First-principles data

As measured, LaP (Fm-3m) at ambient pressure has a volume of 27.34 Å³/atom (diffraction). At the PBEsol level, rock-salt LaP [Fm-3m] (at 8 GPa) shows an atomic volume of 24 Å^3/atom.

When MgMoN2 (P63/mmc) at ambient pressure is measured, the volume is 9.68 Å³/atom (298 K, diffraction). At the PBEsol level, rocksaline MgMoN2 (at 8 GPa) shows an atomic volume of 9 Å^3/atom.

Experimentally, unstrained ZnS (P63mc) has a volume of 19.81 Å³/atom (diffraction). At the PBEsol level, hexagonal ZnS (-1% uniaxial strain along [0001]) shows an atomic volume of 19 Å^3/atom.

According to PBEsol, CuAl3 [R-3m] has an atomic volume of 15 Å^3/atom.

When TiCu (P4/mmm) is measured, the volume is 14.08 Å³/atom (diffraction). According to PBEsol, δ-TiCu [P4/mmm] has an atomic volume of 14 Å^3/atom.

As measured, RuAl (Pm-3m) has a volume of 13.39 Å³/atom (diffraction). At the PBE level, B2 RuAl shows an atomic volume of 14 Å^3/atom.

In the lab, TaB2 (P6/mmm) shows a volume of 8.81 Å³/atom (diffraction). According to PBE, AlB2-type TaB2 has an atomic volume of 9 Å^3/atom.

In the lab, HfSiO4 (I41/amd) shows a volume of 10.73 Å³/atom (diffraction). At the PBE level, zircon-type HfSiO4 shows an atomic volume of 11 Å^3/atom.

In experiments on ZrAg (P4/nmm) at ambient pressure, the volume is 19.85 Å³/atom (diffraction). According to optB88-vdW, B11 ZrAg [P4/nmm] (at 12 GPa) has an atomic volume of 18 Å^3/atom.

When unstrained CuGaO2 (R-3m) is measured, the volume is 11.32 Å³/atom (diffraction). According to PET-OMat-S+D3(BJ) (machine-learned potential), delafossite CuGaO2 (+3.6% uniaxial strain along [0001]) has an atomic volume of 11 Å^3/atom.

At the PET-OMAD-S+D3(BJ) (machine-learned potential) level, InAlO3 [R3m] (-1% biaxial strain in the (0001) plane) shows an atomic volume of 11 Å^3/atom.

In experiments on Lu (P63/mmc) at ambient pressure, the volume is 29.50 Å³/atom (diffraction). According to r2SCAN, Lu [P63/mmc] (at 4 GPa) has an atomic volume of 27 Å^3/atom.

In experiments on LiNbO2 (P63/mmc), the volume is 9.66 Å³/atom (diffraction). At the PBEsol level, LiNbO2 [P63/mmc] shows an atomic volume of 9 Å^3/atom.

In experiments on BaSi (Cmcm), the volume is 30.97 Å³/atom (diffraction). According to SevenNet-0 (machine-learned potential), BaSi [Cmcm] has an atomic volume of 32 Å^3/atom.

At the PBEsol level, CuAu-ordered Ga2AsP [P-4m2] shows an atomic volume of 21 Å^3/atom.

In the lab, BeCl2 (Ibam) shows a volume of 22.58 Å³/atom (diffraction). According to PBEsol, BeCl2 [P3121] has an atomic volume of 20 Å^3/atom.

Experimentally, ScN (Fm-3m) has a volume of 10.94 Å³/atom (diffraction). At the MACE-MPA-0 (machine-learned potential) level, rock-salt ScN [Fm-3m] shows an atomic volume of 12 Å^3/atom.

At the PBEsol level, Mg3Lu2Sc [P-3m1] shows an atomic volume of 24 Å^3/atom.

As measured, unstrained CeO2 (Fm-3m) has a volume of 13.19 Å³/atom (295 K, diffraction). At the LAK level, cubic CeO2 (-1% biaxial strain in the (001) plane) shows an atomic volume of 14 Å^3/atom.

Experiment gives LiCoO2 (R-3m) at ambient pressure a volume of 8.04 Å³/atom (298 K, diffraction). According to revTPSS, HT-LiCoO2 (at 6 GPa) has an atomic volume of 8 Å^3/atom.

In the lab, NbN (P-6m2) shows a volume of 10.44 Å³/atom (diffraction). At the r2SCAN level, WC-type NbN shows an atomic volume of 11 Å^3/atom.

In experiments on unstrained Na2Se (Fm-3m), the volume is 26.31 Å³/atom (diffraction). At the LDA level, antifluorite Na2Se [Fm-3m] (-3% uniaxial strain along [001]) shows an atomic volume of 24 Å^3/atom.

Experiment gives K3OI (Pm-3m) a volume of 29.49 Å³/atom (diffraction). According to PBEsol+D3(BJ), antiperovskite K3OI has an atomic volume of 27 Å^3/atom.

At the PET-MAD-S 1.6 (machine-learned potential) level, YB6 [Pm-3m] (+4.5% biaxial strain in the (001) plane) shows an atomic volume of 10 Å^3/atom.

Measurements on AlCu (C2/m) find a volume of 14.03 Å³/atom (diffraction). According to PBE, AlCu [R-3m] has an atomic volume of 14 Å^3/atom.

Experimentally, unstrained BP (F-43m) has a volume of 11.68 Å³/atom (diffraction). At the GFN1-xTB (tight binding) level, wurtzite BP [P63mc] (+2% uniaxial strain along [0001]) shows an atomic volume of 12 Å^3/atom.

According to r2SCAN, NiRu [P4/mmm] has an atomic volume of 12 Å^3/atom.

When unstrained SrGaSnH (P3m1) is measured, the volume is 22.59 Å³/atom (diffraction). According to PBE+D3(BJ), SrGaSnH [P3m1] (+0.8% biaxial strain in the (0001) plane) has an atomic volume of 22 Å^3/atom.

When SrCl2 (Fm-3m) is measured, the volume is 28.23 Å³/atom (diffraction). According to r2SCAN, fluorite-type SrCl2 has an atomic volume of 29 Å^3/atom.

In experiments on unstrained KNbO3 (P4mm), the volume is 12.98 Å³/atom (diffraction). According to PBEsol, rhombohedral perovskite KNbO3 (-0.75% biaxial strain in the (0001) plane) has an atomic volume of 13 Å^3/atom.

At the MACE-MPA-0 (machine-learned potential) level, L10 NiCu [P4/mmm] shows an atomic volume of 11 Å^3/atom.

As measured, ZrC (Fm-3m) has a volume of 12.98 Å³/atom (298 K, diffraction). At the PBE level, rock-salt ZrC [Fm-3m] shows an atomic volume of 13 Å^3/atom.